Computed values

With r²SCAN, we obtain for Sn3GeO8 (P-4m2) (at 10 GPa) a calculated band gap Eg of 2.16 eV.

Calculations on SnGe₅SiC (Pm, No. 6) with GGA-PBEsol yield a mean density of states in a window of roughly ±0.4 eV centred on EF of 0.114 states/eV per atom.

Calculations on ordered Ta₀.₅Nb₀.₅Bi (Pmm2, No. 25) (+2% (010) biaxial strain, out-of-plane dimension fixed) with HISS yield a calculated band gap Eg of 0.00 eV.

With r²SCAN+D3(BJ)-ATM, we obtain for Ba₂MgO₂Cl₂ (C2/m, No. 12) a mh* (harmonic average over directions) of 2.297 m0.

With HSE, we obtain for BaZnTe₂O₇ (Ama2, No. 40) (at p = 7.5 GPa) a calculated minimum direct band gap of 3.836 eV.

With LDA, we obtain for CsSnTe₂S (P1, No. 1) an E_form of -0.64 eV/atom.

Calculations on D022 TaPd₃ (I4/mmm, No. 139) with N12 yield a cell volume per atom of 15.1 Å^3/atom. When it is measured, the volume is 15.01 Å³/atom (diffraction).

With HSE06+D3, we obtain for ZrS₂Br₂ (C2/m, No. 12) ((001) plane strained biaxially by +2%) a maximum first-shell bond length around sulfur of 2.038 Å and a strain perpendicular to the (001) plane of -0.871 %.

Calculations on ordered InP₀.₅As₀.₅ (C2/m, No. 12) with HISS+SOC yield a cell volume per atom of 21.4 Å^3/atom.

Calculations on Sc2Zr2Cu (I4/mmm) with r²SCAN yield a mean density of states in a window of roughly ±0.2 eV centred on EF of 1.329 states/eV per atom, a Drude plasma energy ħω_p averaged over directions of 3.580 eV, an ab-plane unscreened plasma frequency of 3.860 eV, a c-axis Drude plasma frequency of 2.942 eV, a (ρλ)_avg over directions of 10.98 10⁻¹⁶ Ω m² and a basal-plane resistivity scaling figure of merit (ρ0λ) of 9.862 10⁻¹⁶ Ω m².

With GGA-PBEsol, we obtain for NbPt (P4/mmm) a cell volume per atom of 15.8 Å^3/atom.

With vdW-DF-C09, we obtain for L-Mg₂NF (at p = 10 GPa) a calculated band gap Eg of 2.30 eV.

Calculations on Heusler NbCo₂Al ((001) plane strained biaxially by +0.8%) with MACE-MPA-0 (machine-learned potential) yield a lowest zone-center optical phonon frequency (negative if imaginary) of 150.3 1/cm.

Calculations on ZrInSe (P4/nmm, No. 129) with HSE yield an E_form of -0.87 eV/atom.

Calculations on ordered BeSiP₁.₅Sb₀.₅ (C2, No. 5) with HSE yield a calculated band gap Eg of 1.37 eV.

With GGA-PBEsol, we obtain for RuCoAl (Cmcm, No. 63) ((001) plane strained biaxially by -1.6%) a cell volume per atom of 12.2 Å^3/atom.